Simulation summary

crystal & symmetry & system & method & remark & result & expt. \\
\hline
Hf$_2$O$_6$PbSr & #38 & under uniaxial strain of -1.6% in the [010] direction & r2SCAN+rVV10 & - & calculated minimum direct energy gap 3.958 eV & - \\
westerveldite (iron arsenide) & - & under biaxial strain of -2.4% in the (010) plane & GGA-PBE & - & unit cell dimension a 5.337 angstrom; cell length b 3.356 angstrom; unit-cell parameter c 5.900 angstrom; density 8.221 g/cc; average nearest-neighbor distance 2.308 angstrom; shortest Fe–neighbor distance in the first coordination shell 2.308 angstrom & FeAs (orthorhombic MnP-type, Pnma): a = 5.439, b = 3.373, c = 6.026 Å (300 K, powder XRD, on the paper's own axes); unstrained FeAs (Pnma): density = 7.83 g/cm³ (298 K) \\
InYAl2N4 & Pmm2 & - & GGA-PBE & - & calculated minimum direct energy gap 0.499 eV & - \\
ordered Hf$_{0.25}$Ti$_{0.75}$Si$_2$ & #44 & - & MACE-MPA-0 (machine-learned potential) & - & lowest zone-centre optic mode frequency (negative when imaginary) 133.5 cm-1 & - \\
Hf$_2$N$_4$TiZr & #160 & under uniaxial strain of +0.5% in the [11$\bar{2}$0] direction & GGA-PBE & - & calculated band gap E$_g$ 0.00 eV & - \\
CrHf$_2$N$_2$W & #99 & - & GGA-PBE & - & heat of formation -1.14 eV atom⁻¹ & - \\
Hf$_2$Mo$_3$N$_6$W & #156 & under 4.5 GPa & r²SCAN & - & volume change -1.346 % & - \\
O$_6$Pb$_2$SiTi & #123 & - & GGA-PBE & - & heat of formation -2.02 eV atom⁻¹ & - \\
LaNa$_2$NdO$_4$ & #119 & - & GGA-PBEsol & doubtful: the run may have ended in a false, metastable or unconverged electronic or spin state & calculated band gap E$_g$ 0.00 eV & - \\
InGaS2 & - & sheet, +0.5% biaxial strain in its plane & optB86b-vdW & - & hole effective mass m$_h$* harmonically averaged over directions 3.529 m_e; ΔE vs. the undeformed cell 0.300 meV/atom; mean normal membrane stress (tension positive) 0.439 N/m & - \\
Ni$_2$Pd & #15 & under biaxial strain of +1.6% in the (010) plane, other dimensions fixed & GGA-PBEsol & - & magnetic moment 0.59 μB/atom & - \\
ordered Si$_{0.5}$Ge$_{0.5}$ & #40 & under uniaxial strain of -0.8% in the [100] direction & LDA & without LO-TO splitting & top zone-centre optical mode 486 cm-1 & Si0.5Ge0.5 (diamond-type random alloy, Fd-3m): highest zone-centre phonon = 490 cm⁻¹ (film, 300 K, Raman scattering) \\
Ga$_2$NiO$_6$Sn & #187 & - & GGA-PBEsol & - & DOS near E$_F$ (about ±0.2 eV) 0.115 states/eV per atom & - \\
InGaAlAs3 & P3m1 & - & GGA-PBEsol & - & lowest zone-centre optic mode frequency (negative when imaginary) 42.55 cm-1 & - \\
In$_5$N$_6$Sc & #157 & with the lattice vectors of In$_5$AlN$_6$ & r²SCAN & - & hole effective mass m$_h$* harmonically averaged over directions 0.433 m_e & - \\
MgGeN2 & P3m1 & -1% biaxial strain in the (0001) plane & GGA-PBE & - & lattice strain perpendicular to the (0001) planes 0.446 % & - \\
HfMn$_2$O$_9$Sr$_3$ & #123 & - & CHGNet 0.3.0 (machine-learned potential) & not the ground state & lowest zone-centre optic mode frequency (negative when imaginary) -126.7 cm-1 & - \\
In$_3$Mg & #221 & - & vdW-DF-cx & without LO-TO splitting & top zone-centre optical mode 163 cm-1 & - \\
HfPtS2Te2 & - & sheet & r²SCAN & doubtful & WF 4.53 eV & - \\
h-boron nitride & - & under biaxial strain of -2% in the (0001) plane & GGA-PBE & - & effective mass of electrons 0.51 m_e & - \\
CoMnMoSc & #99 & - & LDA & doubtful & volume per atom 13.3 Å3/atom & - \\
HgPbS$_2$ & #156 & - & mBJ & - & effective mass of electrons 0.30 m_e & - \\
O$_2$PbTeTi & #123 & - & GGA-PBE & without LO-TO splitting & top zone-centre optical mode 337 cm-1 & - \\
HfZr2NbO8 & P-4m2 & +0.75% biaxial strain in the (001) plane & r²SCAN & doubtful: the average over energy may be far from the value at the Fermi level itself, and can even change the other way & DOS near E$_F$ (about ±0.4 eV) 0.248 states/eV per atom & - \\